compound & symmetry & case & method & result & experimental value \\
\hline
Mg2SnO4 & R3m & - & r2SCAN, averaged at 300 K & direction-averaged hole mass 3.51 m₀ & - \\
LiTlAl$_{2}$Te$_{4}$ & I422 & - & r2SCAN+rVV10 & net spin moment 0.00 μB per atom & - \\
Ba$_{2}$(OH)$_{3}$I & P$\bar{6}$2m & - & DD-r2SCANH with spin-orbit coupling & DD-r2SCANH minimum direct gap minus fundamental gap 0.00 eV & - \\
TlSnF$_{3}$ & Cc & - & r2SCAN+rVV10 & formation energy -2.26 eV/atom & - \\
ReZn & P$\bar{6}$m2 & - & GGA-PBEsol & formation energy 0.05 eV/atom & - \\
beta-lithium metatitanate & C2/c & - & r²SCAN & formation energy -2.87 eV/atom & formation enthalpy -1670 kJ/mol (298 K, Kubaschewski's thermochemical tables) \\
LaCuSe$_{2}$ & P2$_{1}$/c & - & HSE & calculated minimum vertical gap between the valence and conduction bands 1.72 eV & - \\
ErCuSb$_{2}$ & P4/nmm & - & r²SCAN & D$_{calc}$ 8.81 g/cm³; E$_{hull}$ (compound itself excluded from the hull) 14 meV/atom; density of states at the Fermi level 0.30 per eV per atom & - \\
ordered Ge$_{0.5}$Si$_{0.5}$Sb$_{0.5}$P$_{1.5}$ & Pnma & temperature: 300, bands: hse06, carriers: holes, doping: 19 & perturbation theory (r2SCAN) & AMSET input high-frequency relative permittivity 10.4 & - \\
YSnGe & Cmcm & - & r²SCAN & cell volume per atom 23.9 Å³/atom & - \\
PbIBr (lead bromide iodide) & Pnma & - & r2SCAN+rVV10 & net spin moment 0.00 μB per atom & - \\
Li$_{2}$SiF$_{6}$ (lithium hexafluorosilicate) & Immm & - & r2SCAN, of the electrons alone, at long wavelengths & double refraction 0.006; RI 1.298 & - \\
ordered Cs$_{0.5}$Rb$_{0.5}$Br$_{3}$ & R$\bar{3}$m & - & r²SCAN & cell volume per atom 36.8 Å³/atom & - \\
CsKTeO$_{3}$ & P$\bar{3}$m1 & - & HSE & calculated E$_{gap}$ 4.65 eV & - \\
ThRhSi & P63/mmc & - & r²SCAN & D$_{calc}$ 9.70 g/cm³; E$_{hull}$ (compound itself excluded from the hull) 36 meV/atom; cohesive energy per atom 6.38 eV/atom; density of states at the Fermi level 1.04 per eV per atom & - \\
TiZnAl2 & P4/mmm & - & r²SCAN & cell volume per atom 15.0 Å³/atom & - \\
GeBiAt & R$\bar{3}$m & - & rev-vdW-DF2 & formation energy 0.00 eV/atom & - \\
Ag$_{2}$In$_{3}$Pb & Fmm2 & - & r²SCAN & net spin moment 0.00 μB per atom & - \\
Rb4HfS4 & I-42m & - & HSE & calculated E$_{gap}$ 3.31 eV & - \\
LaSnH & P4/nmm & - & r²SCAN & net spin moment 0.00 μB per atom & - \\
Mg$_{4}$Rh$_{6}$AlP$_{6}$ & Im$\bar{3}$m & - & a learned potential, quasi-harmonic to first order, on a structure that the potential relaxed and DFT didn't & MLIP-predicted CLTE at T = 300 K, averaged over the three axes 9.6 ×10⁻⁶ K⁻¹; mean linear thermal expansion coefficient from 300 to 1000 K predicted by a machine-learning potential 10.4 ×10⁻⁶ K⁻¹; average Grüneisen parameter at 300 K from a machine-learning potential 1.67; thermal pressure coefficient at 300 K from a machine-learning potential 4.26 MPa/K; axial thermal expansivity along a at T = 300 K using a machine-learned force field 9.6 ×10⁻⁶ K⁻¹; MLIP-predicted axial thermal expansion coefficient α$_{b}$ at 300 K 9.6 ×10⁻⁶ K⁻¹ & - \\
TlCu$_{3}$O$_{2}$ & P$\bar{3}$m1 & - & HSE & calculated E$_{gap}$ 1.48 eV & - \\
Rb2BaSnF6 & R3 & - & r²SCAN & electronic dielectric constant 2.42; lowest zone-center optical phonon frequency 76 cm^-1; ω$_{max}$(Γ) with LO–TO splitting 409 cm^-1; mean infrared-active phonon frequency 122 cm^-1 & - \\
Sc$_{2}$Cr$_{3}$O$_{12}$ (scandium chromate) & P2$_{1}$3 & - & r²SCAN & cell volume per atom 17.4 Å³/atom & - \\
L12 PdCu$_{3}$ & - & - & r²SCAN & lowest principal value of ρ$_{e}$-ph at 300 K from the r2SCAN functional 2.75 uOhm cm; r2SCAN electrical resistivity anisotropy ratio (max/min) 1; r2SCAN electron-phonon resistivity at 77 K in the Ziman approximation 0.41 uOhm cm; r2SCAN relative temperature coefficient of the electron-phonon resistivity, d(ln ρ)/dT, at 300 K 0.364 % per K; Drude momentum relaxation time at T = 300 K calculated with r²SCAN 34.1 fs; ħω_p (r²SCAN) 7.21 eV & - \\
AlOI & Pmmn & - & HSE & calculated minimum vertical gap between the valence and conduction bands 3.09 eV & - \\
Bi$_{2}$HgSe$_{2}$Cl$_{4}$ & C2/m & - & r²SCAN & cell volume per atom 29.4 Å³/atom & - \\
KSnAs & P6$_{3}$mc & - & r²SCAN & D$_{calc}$ 4.07 g/cm³; E$_{hull}$ (compound itself excluded from the hull) -38 meV/atom; cohesive energy per atom 2.83 eV/atom & - \\
ScPd3Ag & Cmmm & - & GGA-PBEsol & resistivity ρ at 300 K 7.5 uOhm cm & - \\
LiIrSb & F$\bar{4}$3m & - & GGA-PBEsol & cell volume per atom 18.3 Å³/atom & - \\
KLiHfTe3 & Cmcm & - & r2SCAN, harmonic & softest optical mode frequency at the Γ point (r2SCAN, negative for an unstable mode) 29 cm^-1; highest q = 0 phonon frequency from the analytic part of the r2SCAN dynamical matrix 388 cm^-1; r2SCAN minimum phonon frequency ω$_{min}$ over cell-doubling modes (< 0 if imaginary) 16 cm^-1; largest-magnitude imaginary frequency in the r2SCAN phonon spectrum (shown as negative, 0 if none) 0 cm^-1; maximum phonon wavenumber at the r2SCAN level 390 cm^-1; average phonon frequency (r2SCAN) 138 cm^-1 & - \\
RbCuZnI$_{6}$ & P2 & - & r2SCAN+rVV10 & net spin moment 0.00 μB per atom & - \\